Computed values

At the r2SCAN+rVV10 level, Ca2PBr (space group R-3m, rhombohedral) shows a density of 2.97 g/cm³, an energy above competing phases of -39 meV/atom and a cohesive energy of 4.17 eV/atom.
At the r2SCAN, from the optical spectrum level, ZrB12 (space group Fm-3m) (wavelength: 633, thickness: 10) shows a plasma energy of the free electrons of 6.63 eV. Measurements on it find a plasma energy of 5.5 eV (25 K, fit to reflectivity and ellipsometry).
At the r2SCAN+rVV10 level, LuTe4 (space group P4/nmm, tetragonal) shows a density of 7.53 g/cm³, an energy above competing phases of 54 meV/atom, a cohesive energy of 3.64 eV/atom and a states at Fermi level of 0.31 per eV per atom.
At the r²SCAN level, LiPd2Sn (space group Fm-3m) shows a width of the hyperbolic range of photon energy of 0.00 eV, a chroma C* of 24, a lightness L* of 79, a redness a* of 8, a yellowness b* of 22 and a least plasma energy over polarisations of 7.63 eV.
At the GGA-PBEsol level, SrAlSi (space group P-6m2) shows a resistivity at 300 K of a square wire 8 nm wide of 52.0 μΩ cm.
At the r²SCAN level, LiCu3Zn2 (space group P-3m1, trigonal) shows an energy of formation of -0.1 eV per atom.
According to r2SCAN+rVV10, In2Sn17 (space group P1, triclinic) has a calculated Kane energy of the transition across the least direct gap of 1.41 eV.
At the r²SCAN level, LuAuH (space group P-6m2, hexagonal) shows a volume of 16 Å³ per atom.
At the r²SCAN level, LaCdInGa2 (space group I-4m2, tetragonal) shows a net moment of 0.0 μB per atom.
At the r²SCAN level, LaPdSb (space group F-43m, cubic) shows a density of 7.66 g/cm³, an energy above competing phases of 23 meV/atom and a cohesive energy of 4.77 eV/atom.
At the r2SCAN+rVV10 level, K2ThI6 (space group P-31m, trigonal) shows a net moment of 0.0 μB per atom.
According to r²SCAN, Mo2Si3 (space group I4/mmm, tetragonal) has a net moment of 0.0 μB per atom.
At the r2SCAN+rVV10 level, La2ZnO4 (space group I4/mmm, tetragonal) shows a volume of 14 Å³ per atom.
According to r2SCAN+D4, AgScP2S6 (space group P-31c, trigonal) has a net moment of 0.0 μB per atom.
At the HSE level, Cs2RbHgH4F (space group I4/mcm, tetragonal) shows a calculated band gap of 4.5 eV.
According to rev-vdW-DF2, SnBrF3 (space group P4/nmm, tetragonal) has a net moment of 0.0 μB per atom.
At the r2SCAN with spin-orbit coupling level, Pt4Se3Br2 (space group I-4m2, tetragonal) shows a spin splitting at the conduction edge in r2SCAN of 10 meV, a share of the valence edge's spins on one axis in r2SCAN of 76 %, a spin splitting at the valence edge in r2SCAN of 9 meV, a linear coefficient of the valence edge's spin splitting in r2SCAN of 0.28 eV Å and a valley splitting of the valence edge in r2SCAN of 0.000 meV.
According to r²SCAN, Na3Li4Zn3Cl13 (space group P63, hexagonal) has a volume of 24 Å³ per atom.
According to HSE, InGa3AsP3 (space group Pmm2, orthorhombic) has an energy of formation of -0.4 eV per atom.
At the r²SCAN level, CsAg3Te2 (space group C2/m) shows a least direct gap in r2SCAN, from whose bands the model starts of 0.76 eV.
At the r²SCAN level, SrCaIr4 (space group F-43m, cubic) shows a net moment of 0.2 μB per atom.
According to r²SCAN, Li2MgSn (space group F-43m, cubic) has a density of 3.36 g/cm³, a cohesive energy of 2.43 eV/atom and a states at Fermi level of 0.031 per eV per atom.
At the a learned potential, quasi-harmonic to first order, on a structure that the potential relaxed and DFT didn't level, Li3CoF5 (space group P21, monoclinic) shows a mean linear thermal expansion at 300 K by a learned potential of 24.3 10⁻⁶/K, a mean Grüneisen parameter at 300 K by a learned potential of 1.31 and a thermal pressure coefficient at 300 K by a learned potential of 4.85 MPa/K.
According to r²SCAN, ZrSb2 (space group P4/nmm, tetragonal) (non-spin-polarized) has a volume of 25 Å³ per atom. Experiment gives ZrSb2 (Pnnm) a volume of 24.13 Å³/atom (diffraction).